Simulation summary

We ran r²SCAN on rhombohedral Mg₃TeO₆ (R3) and found that its formation energy from the elements is -2.33 eV/atom.

When cubic HgCd₃Te₄ (P4̄3m) is calculated with r2SCAN with spin-orbit coupling, the ΔE_valley (VBM, r2SCAN) is 0.000 meV.

When Mn2Sn3O8 (C2/m) (element: O, face: (0 1 0)) is calculated with r2SCAN+U, the O vacancy formation energy E_vac at the surface is 1.43 eV.

We ran r²SCAN on Ti2Pd9Bi (P4/mmm) and found that its formation energy from the elements is -0.51 eV/atom.

We ran G₀W₀@r2SCAN (with r2SCAN's spin-orbit coupling added) on AgIrS2 (P21/m) and found that its calculated G0W0+SOC direct band gap is 1.78 eV and its calculated ΔE_g (direct minus fundamental, SOC-corrected G0W0) is 0.22 eV.

When triclinic Cu₁₆ScAl₁₅Se₂₄S₈ (P1) is calculated with B3LYP, the formation energy from the elements is -0.98 eV/atom.

When CaV2O6 (C2/m) is calculated with HSE06, the calculated lowest direct bandgap is 4.22 eV.

We ran r²SCAN on Zr39C26H (R3) (no spin) and found that its V/N is 15.5 Å^3/atom.

When the (011) face of triclinic MgMnF₅ (P1̄) is calculated with HSE06, as a correction to r2SCAN+rVV10, the ionisation potential at the HSE06 level is 9.06 eV and the HSE06 electron affinity of the most stable surface is 5.35 eV.

When cubic Gd₃Al (Pm3̄m) is calculated with r²SCAN, the D_calc is 7.44 g/cm3, the formation energy ΔE_cp relative to the most competing phases is 39 meV/atom, the cohesive energy E_c is 4.13 eV/atom and the electronic density of states at the Fermi level N(E_F) is 0.67 per eV per atom.

When Mg at the Ti position (Mg_Ti) in Ruddlesden–Popper Sr₃Ti₂O₇ (I4/mmm) is calculated with r2SCAN, against HSE06's band edges, the depth of the deepest CTL from the closest band edge is 0.81 eV.

We ran r2SCANh on monoclinic GaSi₃C₃N (Pm) and found that its V/N is 10.4 Å^3/atom.

We ran HSE06 on monoclinic SbAsSe₃ (P2₁/c) and found that its calculated lowest direct bandgap is 1.82 eV.

We ran HSE06 on triclinic Gd₈Lu₇GaO₂₄ (P1̄) and found that its calculated VBM–CBM gap is 5.83 eV.

When a neutral Al vacancy (V_Al) in orthorhombic Ca₃AlSb₃ (Pnma) (at the Al-rich extreme) is calculated with r2SCAN+rVV10, the E_form is 1.93 eV.

When tetragonal TaMo₄ (I4/mmm) is calculated with r²SCAN, the D_calc is 11.68 g/cm3, the formation energy ΔE_cp relative to the most competing phases is -2 meV/atom, the cohesive energy E_c is 6.19 eV/atom and the electronic density of states at the Fermi level N(E_F) is 0.37 per eV per atom.

We ran r2SCAN+rVV10 on gamma-Ca₂SiO₄ and found that its magnetic moment per atom is 0.00 Bohr magnetons per atom.

We ran HSE06 on Bi2Ge2S5 (P-3m1) and found that its calculated lowest direct bandgap is 0.93 eV.

We ran HSE06 on tetragonal Zn₃P₂S₈ (P4̄n2) and found that its calculated VBM–CBM gap is 3.46 eV. Experiment gives it a band gap of 3.12 eV (optical).

We ran r2SCAN+rVV10 on hexagonal GeSb2Te4 (R-3m) and found that its D_calc is 6.33 g/cm3, its formation energy ΔE_cp relative to the most competing phases is 8 meV/atom and its cohesive energy E_c is 2.91 eV/atom. In experiments on GeSb2Te4 (R-3m), the density is 6.467 g/cm³ (stable, layered, calculated from lattice parameters).

We ran the study of adsorption in HSE06 (starting from r2SCAN's structures) on the (101̄0) face of hexagonal LiBaP (P6₃/mmc) and found that its E_ads(C) from HSE06 is 4.07 eV.

We ran r²SCAN on orthorhombic Ag₂SnTe₂Se (Cmc2₁) and found that its D_calc is 5.85 g/cm3, its formation energy ΔE_cp relative to the most competing phases is 22 meV/atom and its cohesive energy E_c is 2.86 eV/atom.

When the (011̄1) face of trigonal PtAgBi₂ (P3̄m1) is calculated with r2SCAN+rVV10, the work function Φ is 4.30 eV.

When monoclinic In₄Sb₂S₉ (P2₁/m) is calculated with HSE06+D3, the formation energy from the elements is -0.58 eV/atom.

We ran r2SCAN+rVV10 on trigonal MgSb₄Te₇ (P3̄m1) and found that its D_calc is 6.08 g/cm3, its formation energy ΔE_cp relative to the most competing phases is 9 meV/atom and its cohesive energy E_c is 2.79 eV/atom.

When the (010) face of dimorphite (As₄S₃) (Pnma) is calculated with r2SCAN+rVV10, the valence band maximum below the vacuum level is 6.03 eV.

When the (0001) face of hexagonal TiNb₄S₈ (P6₃/mmc) is calculated with RPBE, the DFT-RPBE CO adsorption energy is -0.97 eV.

When a S interstitial (Sᵢ) in monoclinic Bi₂Te₃ (C2/m) is calculated with the study of a defect (r2SCAN+rVV10, against HSE06's band edges), the E_form (mid-gap Fermi level, growth conditions favoring the defect) is 1.21 eV and the ΔE_f of the interstitial (E_F at mid-gap, μ of the pure element) is 0.53 eV.

We ran r²SCAN on tetragonal MoCd₈Zn₇Si₁₆P₃₂ (I4̄) and found that its D_calc is 3.73 g/cm3.

When interstitial O in GdInO3 (P63cm) is calculated with r²SCAN, the binding energy of a single interstitial O atom is -1.29 eV, the volume change on inserting one O atom is 3.6 Å³ and the difference in total cell magnetic moment (with minus without one interstitial O atom) is 0.00 Bohr magnetons.

When the (10-10) surface of Zr2InN (P63/mmc) is calculated with the study of adsorption in HSE06 (starting from r2SCAN's structures), the E_ads(O) from HSE06 is -1.819 eV.

When tetragonal LiTlZnS₂ (I4̄m2) is calculated with r2SCANh, the formation energy from the elements is -0.97 eV/atom.